{"compound": "Mo₂SSeTe₂", "space_group": "P3m1", "method": "GW (G₀W₀@r²SCAN)", "calculated smallest direct gap [eV]": 1.357}
{"compound": "wadsleyite (dimagnesium silicate)", "space_group": "Imma", "system": "+3.6% biaxial strain parallel to (001)", "method": "M06-2X", "calculated smallest direct gap [eV]": 9.515, "experiment": "unstrained Mg2SiO4 (forsterite, Pnma): band gap = 8.8 eV (298 K, approximate value)"}
{"compound": "Cs₄BiAsO₅", "space_group": "Cm", "method": "mBJ", "calculated smallest direct gap [eV]": 3.667}
{"compound": "xenon(II) fluoride", "space_group": "I4/mmm", "system": "uniaxial ε_[001] = +1.5%, ε⊥ = 0", "method": "rVV10", "calculated smallest direct gap [eV]": 2.369}
{"compound": "Sr2TeSeV4O16", "space_group": "C2/m", "method": "ωB97X", "calculated smallest direct gap [eV]": 7.284}
{"compound": "spinel zinc gallium oxide", "space_group": "Fd3̄m", "method": "TASK", "calculated smallest direct gap [eV]": 4.453}
{"compound": "Hg₂Cd₃S₃Se₂", "space_group": "Imm2", "method": "HSE12", "calculated smallest direct gap [eV]": 1.388}
{"compound": "Ba₂AgSbO₆", "space_group": "I4/m", "system": "-1.2% strain applied along the [001] axis", "method": "SCAN0", "calculated smallest direct gap [eV]": 3.100}
{"compound": "strontium titanium platinum oxide (Sr₂TiPtO₆)", "space_group": "I4/m", "method": "N12-SX", "calculated smallest direct gap [eV]": 2.733}
{"compound": "Sn2Pb2SSe3", "space_group": "P3m1", "system": "at 1.5 GPa", "method": "PBE0", "calculated smallest direct gap [eV]": 1.843}
{"compound": "Na₈SF₆", "space_group": "R3̄", "system": "keeping the Ag₈SF₆ lattice", "method": "hybrid DFT (HSE06)", "calculated smallest direct gap [eV]": 4.122}
{"compound": "C₅H₁₃Cl₃N₂Zn", "space_group": "P2₁", "system": "external pressure of 8 GPa", "method": "HSE06+D3", "calculated smallest direct gap [eV]": 7.173}
{"compound": "Al₄SiO₈", "space_group": "C2/m", "system": "-3.6% biaxial strain parallel to (001)", "method": "DFT (r2SCAN)", "calculated smallest direct gap [eV]": 6.163, "experiment": "unstrained Al4SiO8 (mullite, Pbam): band gap = 7.7 eV (single crystal, electron energy loss)"}
{"compound": "Sc4SiGeO10", "space_group": "I-4m2", "system": "+4.5% shear strain between [110] and [001]", "method": "hybrid DFT (HSE06)", "calculated smallest direct gap [eV]": 4.575, "strain energy per atom [meV/atom]": 7.225, "shear component of the stress tensor [GPa]": 4.004}
{"compound": "β-trilithium tantalate", "system": "uniaxial ε_[100] = -3%, ε⊥ = 0", "method": "hybrid DFT (HSE06)", "calculated smallest direct gap [eV]": 6.291, "strain energy per atom [meV/atom]": 4.520, "uniaxial stress (tension positive) [GPa]": -4.752, "experiment": "unstrained Li3TaO4 (C2/c): smallest direct gap = 4.85 eV (diffuse reflectance)"}
{"compound": "K2Al2Se3S", "space_group": "Pm", "system": "on the lattice of Rb2Al2Se3S", "method": "TPSSh", "calculated smallest direct gap [eV]": 3.853, "median photon energy of the optical transitions [eV]": 7.391}